ZrGe₃O₈ in P2/m, No. 10 by GW (G₀W₀@PBEsol) → calculated band gap Eg 3.22 eV
CaMgF₄ in I4₁md, No. 109 by PBE → calculated band gap Eg 6.58 eV
CaH4CdO4 in P2/m by HSE06@PBE → calculated band gap Eg 4.26 eV
CuPt-type InGaP₂(112̄0) slab, 6.0 Å thick film by HSE06@PBE → calculated band gap Eg 1.09 eV; vs experimental value: bulk Ga0.5In0.5P (CuPt-ordered, R3m): band gap = 1.85 eV (298 K, ordered alloy, smallest gap observed)
GaAl₄Sb₅ in Imm2, No. 44 by HSE06@PBE → calculated band gap Eg 1.51 eV; vs experimental value: Al0.8Ga0.2Sb (alloy, F-43m): band gap = 1.49 eV (300 K, cast ingot, p-type 8.6e17 to 2.8e18 cm-3, optical)
CrSi2-type TaGe₂(0001) slab, 13.6 Å thick film by rSCAN → calculated band gap Eg 0.00 eV; vs experimental value: bulk TaGe2 (C40, P6222): band gap = 0 eV (a metal, no gap)
SnGeO₄(010) slab in P2₁/c, No. 14, 9.9 Å thick film by PBE0@PBE → calculated band gap Eg 3.16 eV
Hf₂ZrS₆ in C2/m, No. 12, two-dimensional crystal, 1-layer by HSE06@PBE → calculated band gap Eg 2.10 eV
IrCuAl2 in P63mc, (10-10) surface, 7.2 Å film by PBEsol → calculated band gap Eg 0.00 eV
SnSiO₄(010) slab in Cmmm, No. 65, 13.0 Å thick film by HSE06@PBE → calculated band gap Eg 3.07 eV
TiSnSe₄ in P2/m, No. 10, two-dimensional crystal, 1-layer by LDA (VWN) → calculated band gap Eg 0.00 eV
H2CdO2 in P-3m1 by r²SCAN+D3(BJ) → calculated band gap Eg 2.25 eV; vs experimental value: H2CdO2 (P-3m1): band gap = 4.45 eV (nanostructure, 40 nm, optical absorption)
rutile TiO₂(100) slab, 11.5 Å thick film by r²SCAN → calculated band gap Eg 2.44 eV; vs experimental value: bulk TiO2 (rutile, P42/mnm): band gap = 3.0 eV (direct)
SnGe₂Se₂Te(112̄0) slab in P3m1, No. 156, 4.1 Å thick film by GLLB-SC → calculated band gap Eg 2.02 eV
BaCdSbF in P4/nmm, No. 129 by rev-vdW-DF2 → calculated band gap Eg 0.25 eV
MgZnCd2O4 in Amm2 by HSE06@PBE → calculated band gap Eg 2.08 eV